First-principles data

Q: What does PBEsol+SOC give for CuF2 [P42/mnm] (remark: not the ground state)?
A: The magnetic moment is 0.0 μB per atom.

Q: What does rSCAN give for silicon-V?
A: The electronic DOS in a window of about ±0.2 eV centered on the Fermi energy is 0.346 states/eV per atom and the average electron speed at the Fermi level is 15.17 10⁵ m/s.

Q: What does MACE-MPA-0 (machine-learned potential) give for Ga5P2As2Sb [C2]?
A: The lowest ω_opt(Γ) (< 0 if imaginary) is 83.27 cm-1.

Q: What does DFT-PBEsol give for scandia (Sc2O3) [Pbcn, #60]?
A: The enthalpy of formation is -3.6 eV per atom.
Experiment gives Sc2O3 (Ia-3) a formation enthalpy of -1908 kJ/mol (298 K, Kubaschewski thermochemical tables).

Task: estimate the DFT-HSE06 result for TiNiSi3 [Cmmm] (on the lattice of ZrNiSi3).
Answer: calculated band gap E_g 0.0 eV

Q: What does DFT-PBEsol give for a two-dimensional crystal of tantalum disulfide (TaS2) (uniaxially strained in-plane by -1.2%, normal to a shortest lattice vector)?
A: The electronic DOS in a window of about ±0.2 eV centered on the Fermi energy is 0.750 states/eV per atom, the E_strained − E_unstrained is 1.542 meV per atom and the uniaxial stress (tension positive) is -1.278 N/m.

Q: What does DFT (LDA) give for ZnCN2 [P63/mmc]?
A: The electron effective mass is 0.45 m_0.

Task: estimate the PET-OMat-S (machine-learned potential) result for NiPtFe2Si4 [Amm2, #38].
Answer: lowest ω_opt(Γ) (< 0 if imaginary) 69.68 cm-1

Q: What does DFT-PBEsol give for Sr3Sb2O8 [R-3m, #166] (+1% equibiaxial strain in (0001))?
A: The calculated band gap E_g is 2.5 eV.

Q: What does DFT-r2SCAN give for BClBrI [P21/m]?
A: The calculated minimum direct energy gap is 3.976 eV.

Q: What does DFT-PBEsol give for Zr5C4 [R-3m, #166]?
A: The calculated band gap E_g is 0.0 eV.

Task: estimate the PET-OMat-S (machine-learned potential) result for PdNi3Ge2 [P3m1].
Answer: elastic stiffness coefficient c44 32.56 GPa, isotropic Poisson ratio (VRH) 0.408, aggregate compressional wave velocity V_P 4.551 km s⁻¹, v_t (polycrystal) 1.796 km s⁻¹ and Debye temperature Θ_D from the average sound velocity 258.0 K

Q: What does PBEsol+DMFT give for TaV2Ni6Hg3 [Cmmm]?
A: The largest paramagnetic-state d-shell local moment at long times is 0.557 Bohr magnetons, the highest instantaneous on-site magnetic moment of the d electrons is 1.990 Bohr magnetons and the quasiparticle mass renormalisation is 1.427.

Task: estimate the DFT-PBEsol result for RuTa [P4/nmm, #129].
Answer: electronic DOS in a window of about ±0.2 eV centered on the Fermi energy 0.897 states/eV per atom and average electron speed at the Fermi level 3.131 10⁵ m/s

Task: estimate the DFT-PBEsol result for Rh4CoEuP2 [Immm, #71] (remark: without LO-TO splitting).
Answer: highest Γ-point phonon frequency 424 cm-1

Q: What does DFT-HSE06 give for KCs2HSe2O8 [C2/m, #12]?
A: The mean atomic volume is 19 Å3/atom.